Computed values

Ba$_3$P$_4$ (Fdd2, orthorhombic) by r2SCAN+rVV10 -> volume 29.8 Å^3/atom [measured: volume 29.74 Å³/atom (diffraction)]
cubic AlN crystal with 10^15 magnesium atoms per cubic centimeter, grown at 1100 °C and anion share 1 in a hydrogen ambient of 10^−1 bar and subsequently heat-treated at 1100 °C by r2SCAN (remark: hydrogen from H2 or its compound with the anion, whichever gives it the lower chemical potential; an upper limit) -> log₁₀ of the concentration of compensating charges in cm⁻³ 12